Simulation summary

We ran LDA on BaSrTi2O6 (P4/mmm) (-1.5% biaxial strain in the (001) plane) and found that its electron effective mass m* is 0.52 m_e.
We ran r²SCAN on B1 LiCl (+3% biaxial strain in the (110) plane) and found that its electron effective mass m* is 0.47 m_e.
When GeSi3O8 (Immm, orthorhombic) is calculated with r²SCAN, the formation enthalpy is -2.59 eV per atom.
We ran r²SCAN+D4 on willemite-II Si3N4 (+3.38% shear strain between [001] and [110]) and found that its E(ε) − E(0) is 7.952 meV/atom and its τ is 7.925 GPa.
We ran PET-OMat-S (machine-learned potential) on CaCu5-type LaNi5 (P6/mmm) (-0.8% biaxial strain in the (0001) plane) and found that its cell volume per atom is 14.1 A^3/atom. As measured, unstrained LaNi5 (P6/mmm) has a volume of 14.42 Å³/atom (diffraction).
We ran GGA-PBE on LaAuSi (lanthanum gold silicide) (I4_1md, tetragonal) and found that its formation enthalpy is -0.85 eV per atom.
We ran r²SCAN on PbNaAgSnSe4 (C2, monoclinic) (at 2 GPa) and found that its theoretical bandgap is 1.09 eV.
We ran LDA on K2MnCoF6 (potassium manganese cobalt fluoride) (P4/mmm, tetragonal) (+2.4% uniaxial strain along [100], other dimensions held) (remark: not the ground state) and found that its net magnetic moment μ is 0.77 μB/atom.
When Sn5Se6Te4 (P3m1, trigonal) is calculated with rev-vdW-DF2, the ρ is 6.170 g cm⁻³, the mean nearest-neighbour distance is 2.839 angstrom, the unit-cell edge length a is 3.956 angstrom, the unit cell dimension c is 31.34 angstrom and the ⟨d⟩ from the Sn site to its 6 NNs is 2.854 angstrom.
When vacancy-ordered double perovskite Cs2TeCl6 (Fm-3m) (-1.5% uniaxial strain along [110]) is calculated with GGA-PBEsol (remark: doubtful), the reciprocal of the direction-averaged inverse hole effective mass is 1.999 m_e.
When Nb2AsP (Pc, monoclinic) (-0.5% uniaxial strain along [100]) is calculated with PET-OMAD-S (machine-learned potential), the E(ε) − E(0) is 0.420 meV/atom and the σ_uniaxial (tensile > 0) is -1.584 GPa.
We ran GGA-PBEsol on MnPtSb (P42/mmc) and found that its ρ is 10.38 g cm⁻³ and its mean nearest-neighbour distance is 2.687 angstrom. Measurements on MnPtSb (C1b, F-43m) find a density of 10.38 g/cm³ (slowly cooled from 850 C, ordered).
We ran r²SCAN on L10 NiFe (-4.5% biaxial strain in the (001) plane, other dimensions held) and found that its theoretical bandgap is 0.00 eV.
When Al3PAs2 (I-4m2, tetragonal) (+3.6% uniaxial strain along [001]) is calculated with GW (G0W0 from PBE), the theoretical minimum direct band gap is 2.628 eV.
When HfSn3Se8 (hafnium tin selenide) (Pm-3m, cubic) (at 4 GPa) is calculated with GGA-PBEsol, the unit-cell edge length a is 6.555 angstrom, the ρ is 6.875 g cm⁻³, the mean nearest-neighbour distance is 2.758 angstrom, the shortest Hf–neighbor distance in the first coordination shell is 2.717 angstrom, the longest Hf–neighbour distance in the first coordination sphere is 2.717 angstrom and the (V − V0)/V0 is -5.750 %.
We ran HSE06@PBE on LiGaAsCl (I2_12_12_1, orthorhombic) and found that its theoretical bandgap is 1.90 eV.